[PET-OMAD-S (machine-learned potential)] TaIr in P4/mmm, No. 123: volume = 15.6 Å³ per atom [measured: TaIr (Pmma): volume = 15.47 Å³/atom (diffraction)]
[DFT (PBEsol)] Al4N3Sb in Cm: density of states within about 0.2 eV of the Fermi level = 0.241 states/eV per atom
[DFT-LDA] NO2 in P-1, at 2 GPa: calculated band gap = 1.86 eV
[rev-vdW-DF2] 4H-stannic sulfide in P63mc, No. 186, 6 GPa (remark: without LO-TO splitting): highest zone-center phonon frequency = 362 cm⁻¹ [measured: SnS2 (P-3m1) at ambient pressure: highest zone-centre phonon = 339 cm⁻¹ (single crystal, room-temperature far-infrared reflectivity)]
[mBEEF] ZrSiC2 in Pmn21 (remark: doubtful: it includes the strain energy of another functional's geometry): formation energy = -0.25 eV per atom
[PET-OMat-S (machine-learned potential)] MgZn3S2Se2 in Fmm2, No. 42, lattice fixed to that of MgCd3S2Se2: lowest optical phonon at the zone centre (negative if imaginary) = 66.48 cm⁻¹
[SevenNet-l3i5+D3(BJ) (machine-learned potential)] RbBa2TaO5 in Immm, No. 71: formation energy = -2.74 eV per atom
[vdW-DF-cx] AuCu in Pm-3m, No. 221: volume = 14.5 Å³ per atom [measured: AuCu (P4/mmm): volume = 14.39 Å³/atom (diffraction)]
[DFT (PBEsol)] Ta3NbW2Ag2 in Pmm2, No. 25: bulk modulus = 202 GPa
[GAM] Ta2GaC in R-3m, No. 166: resistivity times mean free path, ρλ (in the basal plane) = 9.158 10⁻¹⁶ Ω m², resistivity times mean free path, ρλ (along c) = 11.27 10⁻¹⁶ Ω m², energy relative to the R3m structure = 119.3 meV/atom
[r2SCAN meta-GGA] Cd2Zn2SeTe3 in Cm, No. 8, lattice fixed to that of Mg2Zn2SeTe3: lowest optical phonon at the zone centre (negative if imaginary) = 30.10 cm⁻¹
[r2SCAN meta-GGA] Al3AsSb2 in Pmm2, No. 25: lowest optical phonon at the zone centre (negative if imaginary) = 54.26 cm⁻¹, mean lattice thermal conductivity at 300 K = 36.87 W/(m K), mean lattice thermal conductivity at 300 K with a single isotope of each element = 37.88 W/(m K)